DFT results

Task: estimate the DFT-PBE result for LaCuCoSn2 in P4/nmm.
Answer: largest on-site spin moment 0.000 μ_B

Q: What does DFT-PBE give for Fe4O3F5 in Amm2?
A: The largest on-site spin moment is 3.533 μ_B.

Task: estimate the DFT-r2SCAN result for Mn2CoNi in Pmmm (+2.4% biaxial strain in the (010) plane).
Answer: largest on-site spin moment 3.440 μ_B

Task: estimate the PBE+U result for CuCo7V4O16 in Pmm2.
Answer: largest on-site spin moment 2.860 μ_B

Q: What does LAK give for H2MnO2 in C2/m (+1% uniaxial strain along [100])?
A: The largest on-site spin moment is 4.557 μ_B.
Measurements on unstrained H2MnO2 (trigonal, P-3m1) find an ordered moment of 4.9 μB (for Mn, 4.2 K).

Task: estimate the PBEsol+U result for CoPtF4 in Cmmm (on the lattice of CoNiF4) (remark: doubtful: the run may have ended in a false, metastable or unconverged electronic or spin state).
Answer: largest on-site spin moment 2.686 μ_B

Task: estimate the DFT-PBE result for vanadium(II) oxide in R-3m.
Answer: largest on-site spin moment 1.887 μ_B

Q: What does SCAN give for NaCrSe2 in R-3m?
A: The largest on-site spin moment is 3.069 μ_B.
When NaCrSe2 (R-3m) is measured, the ordered moment is 2.3 μB (for Cr, neutron diffraction).

Q: What does optB86b-vdW give for BaMnSb2 in I4/mmm?
A: The largest on-site spin moment is 3.563 μ_B.
As measured, it has an ordered moment of 3.95 μB (for Mn, at 4 K, by neutron diffraction, on a single crystal).

Q: What does DFT-PBE give for VSe in Cmcm (at 4 GPa)?
A: The largest on-site spin moment is 1.964 μ_B.

Q: What does DFT-HSE06 give for Sr2FeO3F in P4/nmm (+1% biaxial strain in the (001) plane, other dimensions held)?
A: The largest on-site spin moment is 4.172 μ_B.

Q: What does AM05 give for La2NiTiO6 in P4/mmm (remark: doubtful)?
A: The largest on-site spin moment is 0.044 μ_B.
Experiment gives La2NiTiO6 (P21/c) an ordered moment of 2.05 μB (for Ni, 1.5 K, neutron powder diffraction).

Task: estimate the DFT (LDA) result for Li3Ni2SbO6 in C2/m.
Answer: largest on-site spin moment 1.479 μ_B
In experiments on it, the ordered moment is 1.62 μB (for Ni, low-temperature neutron powder diffraction).

Q: What does optB86b-vdW+U give for hexagonal gadolinium sesquioxide in P-3m1?
A: The largest on-site spin moment is 6.842 μ_B.

Q: What does DFT-r2SCAN give for K2Ni4O7 in P-31m?
A: The largest on-site spin moment is 1.750 μ_B.

Q: What does DFT-PBEsol give for SrMnO3 in C2221 (+1.5% biaxial strain in the (001) plane) (remark: not the ground state)?
A: The largest on-site spin moment is 2.662 μ_B, the total energy per atom referenced to zero strain is 3.969 meV per atom and the average of the two in-plane principal stresses (tension taken as positive) is 3.835 GPa.
Experiment gives SrMnO3 (C2221) an ordered moment of 2.27 μB (for Mn, at a low temperature, by neutron diffraction, on a powder).

Q: What does PBE+U give for Hg2Cr3O8 in P4bm?
A: The largest on-site spin moment is 1.290 μ_B.

Q: What does DFT-r2SCAN give for MgCoO2 in R-3m?
A: The largest on-site spin moment is 2.657 μ_B.

Task: estimate the PBE+U result for BaVFeO4 in Cm.
Answer: largest on-site spin moment 4.130 μ_B

Task: estimate the DFT-PBE result for Mn4Se3Te in Pmm2 (-1.2% uniaxial strain along [100]).
Answer: largest on-site spin moment 3.923 μ_B, total energy per atom referenced to zero strain 0.768 meV per atom and uniaxial stress (tension positive) -0.881 GPa

Q: What does PBE+U give for CaCr3Mn4O12 in Im-3?
A: The largest on-site spin moment is 3.830 μ_B.

Q: What does DFT-PBE give for AgCrTe2 in R3m (+3% biaxial strain in the (0001) plane)?
A: The largest on-site spin moment is 3.123 μ_B, the total energy per atom referenced to zero strain is 8.613 meV per atom and the average of the two in-plane principal stresses (tension taken as positive) is 1.766 GPa.

Q: What does DFT-r2SCAN give for GdZnPO in R-3m?
A: The largest on-site spin moment is 6.750 μ_B.

Task: estimate the PBE+U result for Ag2TlVF7 in Imma.
Answer: largest on-site spin moment 1.370 μ_B

Q: What does DFT-PBEsol give for Hf2TiVO8 in Cm?
A: The largest on-site spin moment is 0.926 μ_B.

Q: What does rSCAN give for CuGe2Zn3O6 in P4mm (on the lattice of CuGe2Sn3O6)?
A: The largest on-site spin moment is 0.000 μ_B.

Task: estimate the PBE+U result for Cs2KCrF6 in Fm-3m.
Answer: largest on-site spin moment 2.910 μ_B

Q: What does PBE+U give for Na3Li2VO4 in Pmn21?
A: The largest on-site spin moment is 1.840 μ_B.

Task: estimate the RPBE result for Sr2RuBiO6 in Fm-3m (remark: not the ground state).
Answer: largest on-site spin moment 1.929 μ_B

Q: What does DFT-PBE give for MnCoF4 in Cmm2 (+0.8% uniaxial strain along [010])?
A: The largest on-site spin moment is 4.546 μ_B, the total energy per atom referenced to zero strain is 0.176 meV per atom and the uniaxial stress (tension positive) is 1.008 GPa.

Q: What does PBE+U give for EuPd2Ga in Pnma?
A: The largest on-site spin moment is 6.720 μ_B.

Task: estimate the PBE+U result for Rb6NiO4 in P63mc.
Answer: largest on-site spin moment 1.780 μ_B